DFT results

We ran mBJ on yttrium scandium gallium nitride (YScGaN3) (P3m1) and found that its theoretical lowest direct bandgap is 2.660 eV.
When Al2 As1 Ga1 Sb2 (I-4m2) is calculated with HSE06@PBE, the theoretical lowest direct bandgap is 1.077 eV.
We ran PBEsol on antifluorite Rb2Te (Fm-3m) and found that its theoretical lowest direct bandgap is 2.142 eV.
We ran PBE0@PBE on magnesium zinc oxide (MgZnO2) (P-4m2) (+2% biaxial strain in the (100) plane, other dimensions held) and found that its theoretical lowest direct bandgap is 4.277 eV. In experiments on MgZnO2 (alloy, P63mc), the band gap is 4.5 eV (film).
We ran HSEsol on AlBP2 (P-4m2) (at 15 GPa) and found that its theoretical lowest direct bandgap is 1.119 eV.
We ran GW (G0W0 from LDA) on indium phosphide (InP) and found that its theoretical lowest direct bandgap is 1.261 eV. In experiments on it, the band gap is 1.35 eV (cubic (-43m)).
When 6H-SiC (P63mc) (+1.6% uniaxial strain along [0001], other dimensions held) is calculated with PBEsol, the theoretical lowest direct bandgap is 2.994 eV. Experiment gives unstrained SiC (3C, F-43m) a smallest direct gap of 6.0 eV (298 K).
We ran HSE06 on scandium aluminum nitride (Sc2AlN3) (P-3m1) and found that its theoretical lowest direct bandgap is 3.033 eV.
We ran LDA on Al1 B1 N2 (R-3m) and found that its theoretical lowest direct bandgap is 3.640 eV.
When cubic ZnS (at 2.5 GPa) is calculated with GW (G0W0 from PBE), the theoretical lowest direct bandgap is 3.530 eV. In experiments on ZnS (zincblende, F-43m) at ambient pressure, the band gap is 3.7 eV (300 K).
We ran PBE+D4 on Bi2 O2 Se1 (I4/mmm) and found that its theoretical lowest direct bandgap is 1.486 eV.
We ran PBE0 on TlYTe2 (R-3m) (on the lattice of TlSbTe2) and found that its theoretical lowest direct bandgap is 2.114 eV.
We ran mBJ on zinc selenide (ZnSe) (at 1.5 GPa) and found that its theoretical lowest direct bandgap is 2.947 eV. As measured, ZnSe (F-43m) at ambient pressure has a band gap of 2.82 eV.
We ran HSE06@PBE on indium gallium aluminum phosphide (InGa2AlP4) (P-4m2) and found that its theoretical lowest direct bandgap is 2.147 eV.
When Ge1 Si7 (P-4m2) is calculated with SCAN, the theoretical lowest direct bandgap is 0.923 eV.
When LuBS3 (R-3c) is calculated with HSE06@PBE, the theoretical lowest direct bandgap is 3.618 eV.
We ran HSE06@PBE on magnesium zinc sulfide (MgZn3S4) (I-42m) and found that its theoretical lowest direct bandgap is 3.620 eV. Experiment gives Zn0.75Mg0.25S (alloy, P63mc) a band gap of 3.95 eV (film, 300 K, optical transmission).
We ran GLLB-SC on KScO2 (R-3m) and found that its theoretical lowest direct bandgap is 7.436 eV.
We ran LDA on IrAsSe (P213) and found that its theoretical lowest direct bandgap is 1.777 eV.
We ran GW (G0W0 from PBE) on vacancy-ordered double perovskite Cs2PbCl6 and found that its theoretical lowest direct bandgap is 3.079 eV.
When yttrium scandium nitride (YScN2) (P3m1) (on the lattice of YAlN2) is calculated with HSE06, the theoretical lowest direct bandgap is 4.110 eV.
When delafossite YCuO2 (R-3m) is calculated with r2SCAN, the theoretical lowest direct bandgap is 2.982 eV.
We ran GW (G0W0 from PBE) on CuAu-ordered GaAlAs2 (P-4m2) (-2.4% uniaxial strain along [001]) and found that its theoretical lowest direct bandgap is 1.765 eV.
We ran PBEsol on BN (F-43m) (+2% biaxial strain in the (111) plane) and found that its theoretical lowest direct bandgap is 8.372 eV. In experiments on BN (hexagonal (layered), P63/mmc), the smallest direct gap is 6.42 eV (film, 300 K, photocurrent excitation spectroscopy).